Calculations on Zn2LaAuTe4 in P2/m, no. 10 (at a pressure of 4 GPa) with vdW-DF2 (remark: doubtful: the cells may differ in a second way, such as a distortion that only some of them made, so their differences needn't come from the stated change) yield a DOS near E_F (about ±0.2 eV) of 0.136 states/eV per atom.
With GGA-PBEsol, we obtain for RbKNb2O6 in Amm2 a formation energy from the elements of -2.61 eV per atom.
With PBEsol+D3, we obtain for C4H10N2O2 in Pnma (+0.8% biaxial strain in the (100) plane) a hole conductivity effective mass (directional harmonic mean) of 3.175 m_e.
Calculations on CdTiN2 in P3m1 with HSE yield a calculated smallest direct gap of 1.689 eV and a hole conductivity effective mass (directional harmonic mean) of 0.408 m_e.
With HSE06+D3, we obtain for C2I4O2Pt2 in C2/c, no. 15 (at a pressure of 4 GPa) a calculated band gap E_g of 2.30 eV.
With r²SCAN, we obtain for fct CoPt (+0.5% uniaxial deformation along [001]) a volume of 13.4 A^3/atom. As measured, unstrained CoPt (P4/mmm) has a volume of 13.34 Å³/atom (diffraction).
Calculations on Mg5Zr3 in I4/mmm, no. 139 (-4.5% (001) biaxial strain) with MACE-MPA-0 (machine-learned potential) yield an E_strain of 30.93 meV atom⁻¹ and an average in-plane stress (tensile positive) of -5.412 GPa.
Calculations on KMoOsO6 in P312 (on the lattice of KCrOsO6) with r²SCAN yield a ⟨d_NN⟩ of 2.005 angstrom.